tetragonal strontium titanate (SrTiO3) in P4mm, tetragonal; r²SCAN; calculated smallest valence-to-conduction band gap at the same k-point 2.732 eV [experiment: SrTiO3 (cubic perovskite, Pm-3m): smallest direct gap 3.77 eV (single crystal, 300 K, spectroscopic ellipsometry)]
tetragonal HZO (HfZrO4) in P-4m2, tetragonal, uniaxial strain ∥ [001]: +3.6%, transverse dimensions constant; revPBE; energy relative to the unstrained structure 9.524 meV per atom; uniaxial normal stress (compression negative) 6.745 GPa
brookite titanium dioxide in Pbca, orthorhombic; GFN1-xTB (tight binding); volume 10 Å³ per atom [experiment: volume 10.72 Å³/atom (diffraction)]
orthorhombic LaAg2 in Imma, orthorhombic, under biaxial strain of +2% in the (010) plane; PBEsol; density of states N(E) averaged over approximately EF ± 0.2 eV 0.875 states/eV per atom; energy relative to the unstrained structure 5.812 meV per atom; mean in-plane stress σ∥ (positive = tensile) 2.075 GPa
fluorite-type nickel disilicide, +1.2% uniaxial deformation along [001]; GFN1-xTB (tight binding); wavenumber of the lowest-lying optical phonon at the Brillouin zone centre (negative if imaginary) 167.6 cm-1
AgS in C2/c; PBEsol; shortest S–neighbor distance in the first coordination shell 2.412 Å; maximum first-shell bond length around sulfur 2.517 Å
orthorhombic BiSbSe2I2 in Pmn21, orthorhombic, under biaxial strain of -0.75% in the (010) plane; PBE+D3(BJ); energy relative to the unstrained structure 0.585 meV per atom; mean in-plane stress σ∥ (positive = tensile) -0.392 GPa
GeSi2N4 in Cc, +0.5% biaxial strain in the (010) plane; HSE06@PBE; calculated smallest valence-to-conduction band gap at the same k-point 4.643 eV
orthorhombic SrFe2Ge2O7 in Cmcm, orthorhombic; PBE+U; volume 16 Å³ per atom
monoclinic AlSc2N3 in C2/m, monoclinic; PET-MAD-S 1.6 (machine-learned potential); volume 10 Å³ per atom
HgTe in F-43m, +2.4% uniaxial strain along [001], other dimensions held; revPBE+D3(BJ) (remark: without LO-TO splitting); highest Γ-point phonon frequency 111 cm-1 [experiment: HgTe (zinc blende, F-43m): highest zone-centre phonon 116 cm⁻¹ (film, 1.5 K, resonant Raman scattering)]
Mg2STe in P3m1, -1% biaxial strain in the (11-20) plane; PBEsol; calculated band gap 1.5 eV
cubic Na2Zn3Te4 in P-43m, cubic; LDA; volume 28 Å³ per atom
La2ScAlO6 in I4/m; r²SCAN; hole effective mass (harmonic mean over directions) 1.092 mₑ
tetragonal Pb4SnSe5 in I4/mmm, tetragonal, under biaxial strain of +1% in the (001) plane; PBE; energy relative to the unstrained structure 2.192 meV per atom; mean in-plane stress σ∥ (positive = tensile) 1.181 GPa
orthorhombic Pd5PtGe3 in Amm2, orthorhombic, under biaxial strain of +1.5% in the (001) plane; PBEsol; maximum first-shell bond length around germanium 2.742 Å; lattice strain perpendicular to the (001) planes -1.968 %